Q: What does DFT (r2SCAN) give for In2GaAlP4 (P-4m2, No. 115) ((001)-plane biaxial strain: +1%)?
A: The lattice parameter along the a axis is 4.047 Å, the cell length c is 11.29 Å, the ρ_calc is 4.044 g/cm³, the mean NN distance is 2.433 Å, the minimum distance from P to its nearest neighbors is 2.394 Å and the d_max from P to its first coordination shell is 2.542 Å.

Q: What does PBE+D3(BJ) give for AgSbBr4 (P3m1, No. 156)?
A: The volume per atom is 31.1 Å3/atom.

Task: estimate the PBE+D3 result for In2Si2O7 (C2/m) (+1.2% uniaxial strain along [100]).
Answer: CBM effective mass 0.35 m_0

Task: estimate the DFT (PBEsol) result for BaYMn2O5 (P4/mmm, No. 123) (ε_[001] = -2.4%, uniaxial) (remark: not the ground state).
Answer: volume per atom 12.0 Å3/atom
When unstrained BaYMn2O5 (P4/nmm) is measured, the volume is 13.08 Å³/atom (diffraction).

Q: What does PET-OMat-S+D3(BJ) (machine-learned potential) give for Al3Se2S (Cm, No. 8)?
A: The minimum optical phonon frequency ω_min at the Γ point (imaginary modes negative) is 50.50 cm-1.

Q: What does DFT (PBEsol) give for Ca2ZnO2Cl2 (I4/mmm, No. 139)?
A: The mh* (harmonic average over directions) is 0.701 m_0.

Q: What does DFT (PBEsol) give for SnSi4C5 (I-4, No. 82)?
A: The volume per atom is 11.3 Å3/atom.

Task: estimate the DFT (PBE) result for PIN (Amm2, No. 38) (+2% biaxial strain in (100), no Poisson relaxation).
Answer: mh* (harmonic average over directions) 0.842 m_0, strain energy Es 4.288 meV/atom and average in-plane stress (σxx + σyy)/2 (tensile > 0) 2.445 GPa

Q: What does DFT (PBE) give for a sheet of GeS2 (+0.8% biaxial strain in its plane)?
A: The mean NN distance is 2.270 Å, the thickness d from the bottommost to the topmost atom is 2.842 Å, the minimum distance from S to its nearest neighbors is 2.270 Å and the d_max from S to its first coordination shell is 2.270 Å.

Task: estimate the r2SCAN+rVV10 result for FeScO3 (R32, No. 155) (P = 4 GPa).
Answer: largest single-site spin moment (m_max) 3.764 Bohr magnetons
In the lab, FeScO3 (R3c) at ambient pressure shows an ordered moment of 3.71 μB (for Fe, roughly, at 5 K).

Q: What does GFN1-xTB (tight binding) give for GeSi2N4 (Pm, No. 6) (ε_[001] = -2%, uniaxial)?
A: The volume per atom is 11.7 Å3/atom.

Task: estimate the DFT (PBE) result for Sb4TeSe (P-3m1, No. 164) (lattice fixed to that of Bi4TeSe) (remark: doubtful).
Answer: D(E) averaged from about 0.4 eV below to about 0.4 eV above EF 0.472 states/eV per atom

Task: estimate the DFT (PBEsol) result for B2 TaW.
Answer: D(E) averaged from about 0.2 eV below to about 0.2 eV above EF 0.720 states/eV per atom and Fermi velocity averaged over the Fermi surface 6.867 10⁵ m/s

Q: What does MACE-MPA-0 (machine-learned potential) give for RuNi2Si (Fm-3m)?
A: The formation enthalpy is -0.02 eV atom⁻¹.

Q: What does PBE+D3(BJ) give for Ti2S3Te (P3m1, No. 156) (+2% biaxial strain in (0001), no Poisson relaxation)?
A: The mean NN distance is 2.498 Å, the minimum distance from S to its nearest neighbors is 2.382 Å and the d_max from S to its first coordination shell is 2.475 Å.

Task: estimate the SCAN result for fluorite-type PtIn2.
Answer: formation enthalpy -0.66 eV atom⁻¹

Q: What does PBE0@PBE give for LiNbS3 (R3c, No. 161) ((0001)-plane biaxial strain: -4.5%)?
A: The computed band-gap energy is 2.21 eV.

Task: estimate the optB88-vdW result for InBi3Te3 (R3m, No. 160) ((0001)-plane biaxial strain: +1%).
Answer: computed band-gap energy 0.00 eV

Q: What does optB88-vdW give for InGa3SeS3 (P3m1, No. 156)?
A: The CBM effective mass is 0.14 m_0.

Task: estimate the DFT (PBEsol) result for In2AlGaN4 (Cm, No. 8) ((100)-plane biaxial strain: -1%).
Answer: mh* (harmonic average over directions) 0.305 m_0, strain energy Es 2.734 meV/atom and average in-plane stress (σxx + σyy)/2 (tensile > 0) -3.307 GPa

Task: estimate the DFT (PBE) result for CsTlF3 (Fm-3m) (+2% biaxial strain in the (001) plane).
Answer: computed Eg^dir 2.369 eV

Q: What does LAK give for aluminum orthotantalate (I41md, No. 109) (remark: doubtful: it includes the strain energy of another functional's geometry)?
A: The formation enthalpy is -3.26 eV atom⁻¹.

Task: estimate the DFT (PBEsol) result for TaMnFe (Amm2, No. 38) (ε_[100] = -2%, uniaxial).
Answer: D(E) averaged from about 0.4 eV below to about 0.4 eV above EF 1.292 states/eV per atom, spin polarisation of the electronic states near the Fermi level -1.74 %, largest single-site spin moment (m_max) 0.575 Bohr magnetons, strain energy Es 5.640 meV/atom and axial stress under uniaxial loading (tensile positive) -7.054 GPa

Q: What does DFT (LDA) give for NiAs-type NiTe (P63/mmc)?
A: The volume per atom is 17.5 Å3/atom.
Experimentally, it has a volume of 18.45 Å³/atom (diffraction).